Computed values

| formula | space group | case | theory | remark | result | experiment |
|---|---|---|---|---|---|---|
| hcp Cu (0001) surface | - | 4.2 Å film | LDA | - | work function 5.3 eV | Cu (Fm-3m): work function = 4.48 eV |
| tetragonal WSi2 | I4/mmm | (001) surface, 15.6 Å film | PBE | - | work function 4.5 eV | WSi2 (I4/mmm): work function = 4.62 eV |
| PtFe | - | film, in (110) orientation,, about 8 Å thick, with Mn for the outermost Fe | LDA | - | density of states within about 0.2 eV of the Fermi energy 0.993 states/eV per atom; spin polarization near the Fermi level -24.99 %; largest on-site spin moment 3.810 μB | - |
| Al₃V₃N₈ | R3, No. 146 | carbon on the nitrogen site (C_{N}) (next to 3 Al), 6.25% C | PBEsol+U | - | calculated width of the largest electronic gap close to EF 0.340 eV; calculated gap between the highest occupied and lowest unoccupied levels 0.000 eV | - |
| Fe₂PtNi | Pmmm, No. 47 | - | PBEsol | - | cell volume per atom 12 Å³ per atom | - |
| ordered AlAs₀.₂₅P₀.₇₅ | P4̄3m, No. 215 | - | PET-MAD-S 1.6+D3(BJ) (machine-learned potential) | - | longitudinal sound speed in the polycrystalline material 7.118 km/s; polycrystalline shear wave velocity 4.065 km/s; Debye temperature from elastic constants 489.1 K | - |
| 3R-WS2 | R3m | sheet, 3 layers | PET-MAD-S 1.6+D3(BJ) (machine-learned potential) | - | cleaving energy 0.5 J m-2 | - |
| TiCrN2 | P4/mmm | (110) surface, 6.2 Å film | PET-OMat-S (machine-learned potential) | - | surface energy σ 0.9 J m-2 | - |
| HfTiS₂Se₂ | P2/m, No. 10 | nanosheet, 3 layers | r2SCAN+rVV10 | - | calculated VBM–CBM gap 0.3 eV | - |
| Ag | Fm-3m | (111) surface, 7.2 Å film | MACE-MPA-0 (machine-learned potential) | - | surface energy σ 0.7 J m-2 | Ag (Fm-3m): mean surface energy = 1.14 J/m² (crystal-vapor) |
| Ta | Im-3m | - | r2SCAN | - | cell volume per atom 18 Å³ per atom | volume = 18.01 Å³/atom (diffraction) |
| Suzuki-type Na₆MnCl₈ | - | magnesium on the sodium site (Mg_{Na}), 8.33% Mg | PBE | doubtful: the moment doesn't fit the electron count, so bands are partly filled on this k-mesh | M_tot per cell 9.111 μB; largest on-site spin moment 4.120 μB | - |
| CuPt-ordered Ga₀.₅Al₀.₅As | - | - | PBEsol | - | E_f -0.4 eV per atom | - |
| NiAl₃ (010) surface | Pnma, No. 62 | 3.7 Å film | PBE | - | mean nearest-neighbor separation 2.430 angstrom; slab thickness d between the centres of the outermost atoms 2.825 angstrom; smallest interatomic separation 2.411 angstrom | - |
| Ge₂SbAuTe₅ (112̄0) surface | P3m1, No. 156 | 6.4 Å film | LDA | - | density of states within about 0.2 eV of the Fermi energy 0.357 states/eV per atom | - |
| MgScGaO₄ | R3m, No. 160 | - | SevenNet-0 (machine-learned potential) | - | C44 64.79 GPa; νH 0.321; longitudinal sound speed in the polycrystalline material 7.437 km/s; polycrystalline shear wave velocity 3.817 km/s; Debye temperature from elastic constants 562.4 K | - |
| GaAlN2 | P3m1 | (11-20) surface, 9.5 Å film | HSE06@PBE | - | calculated VBM–CBM gap 3.5 eV | - |
| hexagonal CdTe (101̄0) surface | P6₃mc, No. 186 | 15.7 Å film | PBEsol | - | electron affinity (EA) 3.9 eV | CdTe (zinc blende, F-43m): electron affinity = 4.28 eV (300 K) |
| HfMo | Cmmm | (010) surface, 14.7 Å film | rev-vdW-DF2 | - | calculated VBM–CBM gap 0.0 eV | - |
| chalcopyrite AgGaTe₂ (110) surface | - | 6.7 Å film | HSE06@PBE | - | ionisation energy 5.7 eV | - |
| CoAl₂ | P3̄m1, No. 164 | - | PBEsol | - | cell volume per atom 13 Å³ per atom | - |
| B2 FeCo (110) surface | Pm3̄m, No. 221 | 12.1 Å film | PET-OMat-S (machine-learned potential) | - | surface energy σ 2.3 J m-2 | - |
| ordered CdSe₀.₄Te₀.₆ (010) surface | Cm, No. 8 | 4.6 Å film | HSE06 | - | electron affinity (EA) 3.4 eV | - |
| Chevrel-phase Mo₆TlSe₈ | - | - | PBEsol | - | cell parameter a 9.475 angstrom; c lattice constant 12.11 angstrom | - |